1. CsCu₂Br₃ in Cmcm, No. 63: PBE wavenumber of the lowest-lying optical phonon at the Brillouin zone centre (negative if imaginary) -36.50 cm⁻¹, mean electronic dielectric constant ε∞ 3.510, directionally averaged long-wavelength refractive index 1.873
2. CoZnTe₂ in P3m1, No. 156: MACE-MPA-0 (machine-learned potential) volume 26.8 Å3/atom
3. Sc₄GaN₅ in C2/m, No. 12: r2SCAN+rVV10 average electron effective mass 0.33 m_0
4. scandium nitride (ScN) in F-43m, No. 216, lattice fixed to that of InN: HSE06 calculated Eg (direct) 3.569 eV; vs observed: unstrained ScN (rock-salt, Fm-3m): smallest direct gap = 2.1 eV
5. cubic cesium lead iodide: revPBE K0 13 GPa; vs observed: CsPbI3 (Pnma): bulk modulus = 14 GPa (powder, synchrotron XRD in a diamond anvil cell)
6. Hf₂Ti₃N₅ in Immm, No. 71, biaxial ε∥ = -0.8%, (001) plane: r2SCAN volume 10.3 Å3/atom
7. Pb₂HfTiO₆ in Pmm2, No. 25: PBEsol (remark: doubtful) volume 13.3 Å3/atom
8. Zn₂Sn₃O₈ in C2/m, No. 12: PBE calculated electronic band gap 1.50 eV
9. GaBNP in P3m1: r2SCAN volume 11.8 Å3/atom
10. Fe₂RhNi₅ in Pmmm, No. 47: PBE E_form -0.08 eV atom⁻¹
11. BiAlPAs in P3m1, No. 156: PBE+D3 (remark: doubtful: it includes the strain energy of another functional's geometry) E_form -0.10 eV atom⁻¹
12. β′-AgZn in Pm-3m, No. 221: WC density of states N(E) averaged over approximately EF ± 0.2 eV 0.236 states/eV per atom, mean magnitude of the group velocity on the Fermi surface 15.13 10⁵ m/s
13. AuSbS₂ in P4mm, No. 99: r2SCAN+D3(BJ) density of states N(E) averaged over approximately EF ± 0.2 eV 0.221 states/eV per atom, mean magnitude of the group velocity on the Fermi surface 10.87 10⁵ m/s
14. lanthanum oxychloride (LaOCl) in P4/nmm, No. 129: PET-OMat-S (machine-learned potential) elastic tensor component C44 26.15 GPa, Poisson's ratio (Voigt–Reuss–Hill average) 0.297, polycrystalline P-wave velocity 4.550 km/s, S-wave velocity of the polycrystalline material 2.443 km/s, θD from elastic constants 299.9 K
15. TiSn₃S₇Se in P3m1, No. 156, -1.5% uniaxial strain parallel to [11-20]: rev-vdW-DF2 (remark: doubtful: the gap is so narrow that the bands may be crossed or inverted) calculated Eg (direct) 0.146 eV
16. rubidium tellurite (Rb₂TeO₃) in C2/m, No. 12, biaxial ε∥ = +1%, (010) plane: PBEsol cell parameter a 11.74 Å, length of lattice vector b 6.399 Å, length of lattice vector c 7.529 Å, volumetric mass density 4.093 g cm⁻³, mean nearest-neighbour distance 2.208 Å, shortest O–X distance (X in the first shell) 1.871 Å